When kotulskite (PdTe) is calculated with PET-MAD-S 1.6 (machine-learned potential), the cell volume per atom is 22 A^3/atom. Measurements on PdTe (P63/mmc) find a volume of 21.17 Å³/atom (diffraction).
When Mn2NiZnC [P4/mmm] is calculated with SCAN, the magnetic moment is 1.3 μB per atom.
We ran GGA-PBEsol on Fe5PdNi6 [Cmmm] (uniaxially strained by -1.5% along [100]) and found that its unit cell dimension a is 3.479 Å, its cell parameter along the b axis is 10.73 Å, its unit-cell parameter c is 7.135 Å, its density is 9.201 g/cm3, its ⟨dNN⟩ is 2.463 Å and its distance from nickel to the closest atom in its first coordination shell is 2.437 Å.
When LaCu6As2 [P4/mmm] (at the lattice parameters of SrCu6As2) is calculated with r2SCAN meta-GGA, the density of states within about 0.2 eV of the Fermi energy is 0.329 states/eV per atom.
When Mg4CdSe2Te3 [R3m] is calculated with PET-OMat-S (machine-learned potential), the G_VRH is 12.96 GPa, the aggregate Young's modulus Y (VRH) is 34.84 GPa, the c11 is 57.55 GPa, the c12 is 28.75 GPa, the c13 is 24.24 GPa and the c33 is 66.70 GPa.
We ran PET-OMat-S (machine-learned potential) on Ni3Ir2PtCu9 [Cm] (remark: without LO-TO splitting) and found that its highest optical phonon frequency at Γ is 261 cm^-1.
We ran PET-OMat-S (machine-learned potential) on PtNi3Cu2 [P-3m1] and found that its bulk elastic modulus is 184 GPa.
We ran HSE06 hybrid DFT on BeCu2TiSe4 [I-42m] and found that its calculated electronic band gap is 1.6 eV.